According to GGA-PBEsol, ScCuAlIn (Pmmm) has a mean atomic volume of 17 Å³/atom. According to PET-OMat-S (machine-learned potential), SrY4Se5 (C2/m) has a K$_{0}$ of 64 GPa. According to SCAN, a (101)-oriented surface of cassiterite (SnO$_{2}$) (film 10.7 angstroms in thickness) has an E$_{vac}$ − E$_{CBM}$ of 6.4 eV. As measured, SnO2 (P42/mnm) has an electron affinity of 4.5 eV. According to r²SCAN, Cu$_{2}$Pt$_{6}$Ca$_{3}$Ba (No. 160) has a crystal density of 11.48 g/cm³, a mean NN distance of 2.772 Å, an a-axis lattice constant of 5.537 Å, a cell length c of 25.41 Å, a mean bond length at the Ca site for 16-fold coordination of 3.205 Å and a mean bond length at the Ba site for 16-fold coordination of 3.244 Å. At the DFT-LDA level, Ca2LaCu (P4mm) shows a density of states within about 0.4 eV of the Fermi energy of 1.117 states/eV per atom. At the GGA-PBEsol level, a neutral Ni-site vacancy in Ni$_{3}$Sb (No. 223) (supercell of 32 atoms) (remark: doubtful: the average over energy may be far from the value at the Fermi level itself, and can even change the other way) shows a density of states within about 0.4 eV of the Fermi energy of 1.141 states/eV per atom. According to r²SCAN, ZnV$_{2}$N (11$\bar{2}$0) (No. 166) (film 8.6 angstroms in thickness) has a vacuum work function of 3.8 eV. At the HSE level, the (100) surface of Ag7In3 (C2/m) (7.3 Å film) (remark: doubtful: it includes the strain energy of another functional's geometry) shows a surface energy per unit area of 0.8 J/m². According to MS0, an atomically thin sheet of AlNaP$_{2}$Se$_{6}$ has an ionisation energy of 6.5 eV. According to HSE03, Al$_{2}$Au$_{2}$U (110) (No. 67) (film 4.3 angstroms in thickness) (remark: not the ground state) has a vacuum work function of 4.1 eV. According to optB88-vdW, ZnRhSb (No. 216) has a density of states within about 0.4 eV of the Fermi energy of 0.561 states/eV per atom. According to GGA-PBEsol, Au2SnBi (Pmmn) has a mean atomic volume of 24 Å³/atom. At the r2SCAN+rVV10 level, the (101) surface of Ti3PdNi2 (P4/mmm) (10.8 Å film) shows a vacuum work function of 4.3 eV. According to PET-OMAD-S (machine-learned potential), Ga$_{2}$Ir$_{2}$La (No. 129) has a wavenumber of the lowest-lying optical phonon at the Brillouin zone centre (negative if imaginary) of 27.28 cm⁻¹. At the HSE level, a neutral O-site vacancy (3-fold site) in ScRbSe$_{2}$O$_{6}$ (No. 186) (vs. pure elements, 40 atoms/cell) shows a formation energy of 2.8 eV. At the r²SCAN level, Hg$_{3}$ZnS$_{4}$ (No. 186) shows a crystal density of 6.789 g/cm³, a mean NN distance of 2.423 Å, an a-axis lattice constant of 8.174 Å, a cell length c of 6.724 Å, a mean bond length at the Zn site for 4-fold coordination of 2.345 Å and a mean bond length at the Hg site for 4-fold coordination of 2.568 Å. According to PET-OMat-S (machine-learned potential), a neutral Hg vacancy (next to 4 S) in Hg2Zn5S6Se (P1) (28-atom cell, from the pure elements) has a formation energy of 2.3 eV. At the DSH level, wurtz-stannite HgCu$_{2}$SiS$_{4}$ shows a computed maximum gap around the Fermi energy of 2.103 eV and a computed energy gap between occupied and unoccupied states of 2.103 eV. According to EV93, a neutral O vacancy (1-fold site) in ZnV2O6 (Amm2) (36-atom cell) has a total spin magnetic moment of the cell of 2.003 Bohr magnetons and a largest local magnetic moment (spin contribution) of 1.158 Bohr magnetons. According to DFT-LDA, Ba2CPNBr2 (Cm) (remark: doubtful: it includes the strain energy of another functional's geometry) has an E$_{form}$ of -1.4 eV per atom. At the B3LYP level, S substituting for Te (next to 2 Pb and 4 Sn) in SnPbSeTe (No. 10) (with 6.25% sulfur) shows a computed maximum gap around the Fermi energy of 0.966 eV and a computed energy gap between occupied and unoccupied states of 0.966 eV. At the PET-OMAD-S (machine-learned potential) level, Y5PtZn4 (P4/mmm) shows a mean atomic volume of 22 Å³/atom. According to r2SCAN+SOC, Mg substituting for Ag (13-fold site) in InCuAg$_{4}$ (No. 123) (1/16 substitution) (remark: doubtful) has a density of states within about 0.4 eV of the Fermi energy of 0.301 states/eV per atom. At the GGA-PBEsol level, a thin (101)-oriented layer of GaNi$_{2}$Hf$_{2}$ (roughly 12 angstroms thick, using the ordered phase's crystallographic axes) shows an a-axis lattice constant of 6.861 Å, a b-axis length of 7.603 Å, a mean NN distance of 2.496 Å and a separation of the outermost nuclei along the surface normal of 10.96 Å. At the GGA-PBEsol level, Zn$_{3}$MgBa$_{4}$Ge$_{4}$ (No. 44) shows a density of states within about 0.4 eV of the Fermi energy of 0.384 states/eV per atom and an E$_{mix}$ (ref. BaZnGe and BaMgGe, both P63/mmc) of 13.80 meV atom⁻¹. According to r2SCAN+SOC, Sn$_{2}$Ni$_{3}$CuAu (No. 1) has a density of states within about 0.4 eV of the Fermi energy of 0.637 states/eV per atom. According to N12, a neutral O vacancy (next to 2 Ta) in K4Ta3NbO12 (Im-3m) (40-atom cell) has a total spin magnetic moment of the cell of 0.060 Bohr magnetons and a largest local magnetic moment (spin contribution) of 0.005 Bohr magnetons. At the r2SCAN+SOC level, Pd$_{4}$RhCa$_{5}$ (110) (No. 123) (film 9.9 angstroms in thickness) shows a density of states within about 0.2 eV of the Fermi energy of 0.373 states/eV per atom. According to r²SCAN, In substituting for Mn in MnCo2Sn (Fm-3m) (1 in 8) has a density of states within about 0.4 eV of the Fermi energy of 0.540 states/eV per atom, a DOS spin polarization near E$_{F}$ of -5.60 %, a total spin magnetic moment of the cell of 38.61 Bohr magnetons and a largest local magnetic moment (spin contribution) of 3.549 Bohr magnetons. According to vdW-DF2, Ru$_{2}$Sc$_{3}$Mg (110) (No. 123) (film 6.8 angstroms in thickness) (remark: doubtful: it includes the strain energy of another functional's geometry) has a surface energy per unit area of 1.4 J/m². At the r²SCAN level, Ag$_{2}$Au$_{3}$ (No. 139) shows an a-axis lattice constant of 2.910 Å, a cell length c of 20.57 Å, a crystal density of 15.38 g/cm³, a mean NN distance of 2.900 Å and a shortest interatomic distance of 2.898 Å. At the DFT-LDA level, an atomically thin sheet of 2H-WS$_{2}$ (N = 4 layers) shows an ionisation energy of 5.4 eV. As measured, WS2 (R3m) has an ionisation energy of 5.74 eV (film, 1 layer).